Calculated properties

* VCr4Ir5 (P4/mmm): r²SCAN largest spin magnetic moment in an atom-centered sphere 2.64 μB
* Co1 O14 S2 Te2 Yb2 (#2): r2SCAN+U mean atoms-in-molecules (AIM) basin volume for Yb 12.2 Å3, mean atoms-in-molecules (AIM) basin volume for Co 8.9 Å3, mean atoms-in-molecules (AIM) basin volume for Te 20.5 Å3, mean atoms-in-molecules (AIM) basin volume for S 3.5 Å3, mean atoms-in-molecules (AIM) basin volume for O 15.4 Å3
* Cu1 Pt3 Sc2 Si4 (#115): r²SCAN unscreened plasma energy of the conduction electrons 4.75 eV, minimum unscreened ħω_p over polarizations 4.63 eV, first (lowest) plasmon energy 19.53 eV, solar absorptance αs (opaque) 44 %, luminous transmittance T_lum for a 10 nm thin film 36 %, energy width ΔE of the hyperbolic window 0.00 eV
* O7 Sb4 (#2): r²SCAN calculated direct band gap with SOC 3.14 eV
* Co1 Mn3 N4 (#121): r²SCAN bulk resistivity times mean free path along the axis where the product is largest 20.8 ×10⁻¹⁶ Ω m², spin polarization of the current 98 %
* Ba3NiRu2O9 (P-3m1): r2SCAN+U 2p-projected electron count per O site in the occupied bands 5.1, barycentre of the filled part of the O 2p band referenced to the valence band edge Ev -2.80 eV
* Pt1 Rh1 Sr2 Zn1 (#44): r²SCAN compression modulus 70 GPa
* Ca1 Mo1 O6 Sc2 (#1): r2SCAN+U compression modulus 166 GPa
* GdVO4 (I41/a): r²SCAN compression modulus 151 GPa; vs observed: GdVO4 (I41/amd): bulk modulus = 114.6 GPa (powder, ultrasonic measurements)
* AgAu2GeSe4 (I222): r2SCAN+rVV10 electronic density of states at the Fermi level N(EF) 0.69 per eV per atom
* Au1 Sb2 Sn3 (#71): r2SCAN+rVV10 calculated band gap including spin-orbit coupling 0.00 eV
* Ta6MnAl (Pm-3): r²SCAN mean atoms-in-molecules (AIM) basin volume for Ta 18.0 Å3, mean atoms-in-molecules (AIM) basin volume for Mn 15.3 Å3, mean atoms-in-molecules (AIM) basin volume for Al 13.7 Å3
* Cs3 Pu2 Sc1 Te6 (#12): r2SCAN+rVV10 mean atoms-in-molecules (AIM) basin volume for Cs 40.1 Å3, mean atoms-in-molecules (AIM) basin volume for Sc 12.4 Å3, mean atoms-in-molecules (AIM) basin volume for Pu 23.7 Å3, mean atoms-in-molecules (AIM) basin volume for Te 48.1 Å3
* H5 Ir1 Mg2 (#107), 193Ir Mössbauer resonance: r²SCAN Ir isomer shift relative to Ir metal 0.44 mm/s
* Ti3MnCu2Al3 (P-62m): r²SCAN unscreened plasma energy of the conduction electrons 2.96 eV, minimum unscreened ħω_p over polarizations 2.52 eV, first (lowest) plasmon energy 16.09 eV, Q_LSP (−ε′/ε″) at 633 nm 0.10, solar absorptance αs (opaque) 43 %, luminous transmittance T_lum for a 10 nm thin film 19 %
* Am1 S3 Tl3 (#11): r2SCAN+rVV10 bulk resistivity times mean free path along the axis where the product is largest 458 ×10⁻¹⁶ Ω m², spin polarization of the current 100 %